DFT results

compound & space group & case & expt. & theory & remark & result \\
\hline
Nb$_{3}$Ta$_{3}$Al$_{2}$ intermetallic & Pmm2, No. 25 & - & - & PET-MAD-S 1.6 (machine-learned potential) & without LO-TO splitting & highest phonon wavenumber at q = 0 (without LO–TO splitting) 293 1/cm \\
ordered Al0.5In0.5GaO3 & No. 164 & under biaxial strain of -0.5% in the (0001) plane & - & PBEsol & - & computed energy gap 2.19 eV \\
Pr$_{2}$MgSnO$_{6}$ (praseodymium magnesium tin oxide) & P4/mmm, No. 123 & at 5 gigapascals & - & PBEsol & - & mean atomic volume 12.0 Å³/atom \\
Hf3ZrC2N2 & I4/mmm & -2.25% biaxial strain in the (001) plane & - & WC & - & density of states within about 0.2 eV of the Fermi energy 0.220 states/eV per atom \\
CuH$_{2}$ (copper hydride) & P4$_{2}$/mnm, No. 136 & - & - & PBE & - & density of states within about 0.2 eV of the Fermi energy 0.116 states/eV per atom \\
Hg$_{6}$SSe$_{5}$ & Cm, No. 8 & - & - & PBE & - & density 7.470 g/cm^3; mean distance to the closest neighbouring atom 2.676 Å; lattice parameter a 16.29 Å; unit-cell edge length b 4.403 Å; cell length c 10.49 Å; interaxial angle β in the conventional cell 105.5 ° \\
WSeTe & - & freestanding sheet, biaxially strained in plane by +1.2% & - & rev-vdW-DF2 & - & computed minimum direct band gap 1.245 eV \\
SrEuMg$_{4}$Sb$_{4}$ (strontium europium magnesium antimonide) & P2/m, No. 10 & - & - & PBEsol & - & G$_{VRH}$ 27.64 GPa; E$_{Hill}$ 67.90 GPa; maximum atom-resolved spin moment 6.844 μ_B; Hill-averaged Poisson ratio 0.228; longitudinal acoustic velocity (polycrystalline average) 4.080 km/s; transverse acoustic velocity v$_{T}$ in polycrystalline form 2.421 km/s \\
4H-GeC & P6$_{3}$mc, No. 186 & P63mc configuration 2 prior to optimization & - & PBEsol & - & compression modulus 186 GPa \\
CaGeMoO$_{6}$ & P312, No. 149 & in the SrGeMoO$_{6}$ lattice & - & r²SCAN & - & conduction-band effective mass 0.86 m_0 \\
trigonal Se & P3121 & -1% uniaxial strain along [11-20] & - & r²SCAN+D3(BJ) & - & strain energy 0.129 meV/atom; σ$_{uniaxial}$ (tensile > 0) -0.115 GPa \\
Sr2RuSnO6 & P4/mmm & - & - & SevenNet-l3i5 (machine-learned potential) & - & formation energy per atom -1.91 eV/atom \\
Re1 S4 V1 & P-3m1, trigonal & - & - & r²SCAN+rVV10 & - & computed energy gap 0.00 eV \\
W$_{2}$Se$_{3}$S & - & freestanding sheet, biaxially strained in plane by +1.2% & - & r²SCAN & doubtful & hole effective mass (harmonic mean over directions) 2.371 m_0 \\
GaN (gallium nitride) & - & - & volume 11.52 Å³/atom (diffraction) & revTPSS & - & mean atomic volume 11.5 Å³/atom \\
InGaN$_{2}$ (indium gallium nitride) & P3m1, No. 156 & +1.5% [1-100] uniaxial strain & - & PET-MAD-S 1.6 (machine-learned potential) & - & strain energy 1.733 meV/atom; σ$_{uniaxial}$ (tensile > 0) 2.876 GPa \\